Crystal & Symmetry & System & measured & Functional & Remark & Result \\
\hline
Ru2Pt2Ni5 & C2/m & - & - & GGA-PBEsol & - & volume 12.2 Å³/atom \\
MoRuCo & P21/m & - & - & MACE-MPA-0 (machine-learned potential) & - & bulk modulus 259 GPa \\
BaBiO3 & No. 221 & under 2 GPa & - & SCAN & - & density of states within about 0.2 eV of the Fermi level 0.151 states/eV per atom \\
CaAs & P-62m & +1% uniaxial strain along [0001] & - & SCAN & - & density of states within about 0.4 eV of the Fermi level 0.084 states/eV per atom \\
ordered Ba0.5Sr0.5TiSn2O6 & No. 107 & - & - & GGA-PBEsol & - & volume 13.0 Å³/atom \\
Hf2NbSnS8 & No. 10 & -1% [001] uniaxial strain & - & HSE06+D3(BJ) & - & calculated band gap 0.00 eV \\
MoIr3 & P63/mmc & - & volume 14.29 Å³/atom (diffraction) & GGA-PBEsol & - & volume 14.2 Å³/atom \\
IrCo4Ni2 & No. 160 & -1% (0001) biaxial strain & - & PBEsol+DMFT & - & largest lasting moment of a d shell in the paramagnet 0.948 μB; largest instantaneous moment of a d shell 1.667 μB; mass enhancement of the quasiparticles 2.276 \\
MnPt3Ni12 & No. 123 & - & - & PBEsol+DMFT & - & largest lasting moment of a d shell in the paramagnet 3.472 μB; largest instantaneous moment of a d shell 3.646 μB \\
Y4PbPTe2 & Imma & - & - & r²SCAN+rVV10 & - & volume 28.0 Å³/atom \\
Yb4SiSe3 & Pmmm & - & - & HSE & doubtful: it includes the strain energy of another functional's geometry & energy relative to the I4/mmm order -21.65 meV/atom \\
AuCu5Sn6 & No. 12 & - & - & GGA-PBEsol & - & density of states within about 0.4 eV of the Fermi level 0.357 states/eV per atom \\